Q: What does PBE give for a sheet of MnBiSbTe4?
A: The electron affinity is 4.1 eV.

Q: What does LDA give for FeCo2NiB4 (iron cobalt nickel boride) (Pm, #6) ((010)-plane biaxial strain: -1%) (remark: doubtful)?
A: The density of states within about 0.2 eV of the Fermi level is 0.167 states/eV per atom.

Q: What does WC give for CoRu3Ge2Si2 (Pm)?
A: The magnetic moment is 0.1 μB per atom.

Q: What does PBE give for wurtzite InSb (P6_3mc, #186) ((10-10)-plane biaxial strain: +1%)?
A: The lattice constant c is 7.777 Å, the density is 5.310 g/cm³, the mean distance to the nearest neighbour is 2.875 Å, the shortest distance from Sb to its first shell of neighbours is 2.875 Å, the longest distance from Sb to its first shell of neighbours is 2.901 Å and the strain normal to the (10-10) plane is -0.692 %.
Measurements on InSb (P63mc) find a = 4.571, c = 7.522 Å (nanostructure, X-ray diffraction). Measurements on unstrained InSb (F-43m) find a density of 5.78 g/cm³ (300 K).

Q: What does PW91 give for Rh2Al5 intermetallic (P6_3/mmc, #194) ((10-10)-plane biaxial strain: +1.5%)?
A: The density of states within about 0.4 eV of the Fermi level is 0.179 states/eV per atom.

Task: estimate the LAK result for MgGeN2 (R-3m, #166).
Answer: calculated band gap 3.3 eV
When MgGeN2 (Pna21) is measured, the band gap is 4.28 eV (film, optical transmittance).

Task: estimate the LDA result for InGaAsSb (R3m, #160) ((0001) plane strained biaxially by +3%, remaining dimensions unchanged) (remark: doubtful).
Answer: energy relative to the unstrained cell 17.43 meV/atom

Q: What does r²SCAN+rVV10 give for CoPt intermetallic (Pm-3m, #221) (remark: without LO-TO splitting)?
A: The highest zone-center phonon is 202 cm⁻¹.